According to TASK, the (111) surface of BaBi3 (space group Pm-3m) (8.8 Å film) has a calculated Eg of 0.00 eV.
According to HISS, the (100) face of ordered Hf0.5Zr0.5TiAs (space group I4mm, #107) (7.5 Å thick layer) has a calculated Eg of 0.00 eV.
At the r²SCAN level, ScAs (space group Cmcm, #63) shows a calculated Eg of 0.00 eV. In the lab, ScAs (Fm-3m) shows a band gap of 0 eV (metallic, no gap).
According to HISS, the (110) face of Mg4ScZn5 (space group P4/mmm, #123) (9.2 Å thick layer) has a calculated Eg of 0.00 eV.
At the vdW-DF2 level, the (100) face of CaMgCu (space group Pbcm, #57) (5.7 Å thick layer) shows a calculated Eg of 0.00 eV.
According to EV93, the (110) face of Bi2Ge2O7 (space group C2/m, #12) (11.3 Å thick layer) has a calculated Eg of 2.66 eV.
At the HSE level, ordered Ga0.25Al0.75Sb0.5As0.5 (space group Amm2, #38) shows a calculated Eg of 1.13 eV.
According to GGA-PBEsol, In4Al2AsSb5 (space group C2, #5) (remark: doubtful: the gap is so narrow that the bands may be crossed or inverted) has a calculated Eg of 0.13 eV.
At the rev-vdW-DF2 level, a two-dimensional (2D) nanosheet of ε-InSe (3-layer stack) shows a calculated Eg of 0.66 eV. In experiments on InSe (P-6m2), the optical gap is 1.9 eV (film, 2 layers, 300 K, photoluminescence).
According to HISS+SOC, a (10-10)-oriented film of Pd6Sn2Si (film thickness ~12 Å, plane indexed on the ordered lattice, Pt replacing the outermost Pd atoms) has a calculated Eg of 0.00 eV.
At the optB88-vdW level, the (100) face of BaSrGe3 (space group Cmcm, #63) (9.7 Å thick layer) shows a calculated Eg of 0.00 eV.
According to HSE, Y5HfP6 (space group C2/m) has a calculated Eg of 0.00 eV.
According to GGA-PBEsol, a (100)-oriented film of Co3PtNi2 (film thickness ~11 Å, plane indexed on the ordered lattice, Cu replacing the outermost Ni atoms) has a calculated Eg of 0.00 eV.
At the DFT-LDA level, the (10-11) face of BaGa2Ge2 (space group P-3m1, #164) (10.0 Å thick layer) shows a calculated Eg of 0.00 eV.
According to PBEsol+D3, Li4SnPbI8 (space group P-1, #2) has a calculated Eg of 1.98 eV.
At the HISS level, the (100) surface of Zn2Ge3O8 (space group C2/m) (14.4 Å film) shows a calculated Eg of 5.48 eV.